First-principles data

compound, space group, case, method, remark, result, measured
ZrTa5C6, P-3m1, "S substituting for C (site 1 of 3), 1 in 24", r2SCAN meta-GGA, -, "lattice parameter a 3.199 angstrom; c lattice constant 15.71 angstrom; ⟨dNN⟩ (dopant site, 6-fold coordination) 2.463 angstrom; change in cell volume per atom 1.886 %", -
Sb₂Te₃, No. 166, "nanosheet, 3 layers thick", PBE+D3(BJ), -, energy of cleavage 0.48 J/m^2, -
ordered CrI₂.₅Br₀.₅, -, nanosheet, vdW-DF2, doubtful, E_vac − E_VBM 5.70 eV, -
B4AlSb5, Imm2, -, HSE06@PBE, -, calculated energy band gap 0.66 eV, -
GaB₅As₆, No. 25, "neutral Va_{B} defect (site 3 of 3), 24-atom supercell, elemental reference states", PET-OMat-S (machine-learned potential), -, formation enthalpy 1.78 eV, -
LaOI, No. 129, "neutral Va_{La} defect, 24-atom supercell, elemental reference states", PBE+D3(BJ), -, formation enthalpy 11.63 eV, -
body-centered cubic Sr, -, "(110) surface, 13.2-Å-thick slab", SevenNet-l3i5 (machine-learned potential), -, surface energy σ 0.14 J/m^2, -
WSi2, -, "(101) film, about 9 Å thick", r2SCAN meta-GGA, -, work function 5.09 eV, -
CsGaS₂-mC16, No. 15, "(001) surface, 5.5-Å-thick slab", MACE-MPA-0+D3(BJ) (machine-learned potential), -, surface energy σ 0.47 J/m^2, -
bcc In, -, -, PET-OMat-S (machine-learned potential), -, mean atomic volume 27.7 Å³/atom, In (I4/mmm): volume 26.14 Å³/atom (diffraction)
ScInGa₂O₆, No. 164, -, SevenNet-0 (machine-learned potential), -, Voigt–Reuss–Hill shear modulus 70.43 GPa; Young's modulus E in the Hill approximation 185.4 GPa; elastic stiffness coefficient c11 253.1 GPa; elastic stiffness coefficient c12 133.4 GPa; elastic stiffness coefficient c13 123.8 GPa; elastic stiffness coefficient c33 246.7 GPa, -
ZrTa₂C₃, No. 71, "(001) surface, 19.3-Å-thick slab", r2SCAN meta-GGA, doubtful: it includes the strain energy of another functional's geometry, surface energy σ 3.87 J/m^2, -
ordered Zr₀.₅Ti₀.₅O₂, No. 141, -, revPBE, -, calculated energy band gap 3.42 eV, "Zr0.5Ti0.5O2 (alloy, Pbcn): band gap 3.65 eV (diffuse reflectance at room temperature)"
CaFI, No. 194, -, GGA-PBE, -, calculated energy band gap 3.80 eV, -
Ag₂CuSn, No. 31, "(100) surface, 9.2-Å-thick slab", GGA-PBE, -, average DOS within approximately ±0.2 eV of the Fermi level 0.268 states/eV per atom, -
Li2NbBiO6, R3, "Sn substituting for Bi, 1 in 4", GGA-PBEsol, -, energy of substitution -0.70 eV, -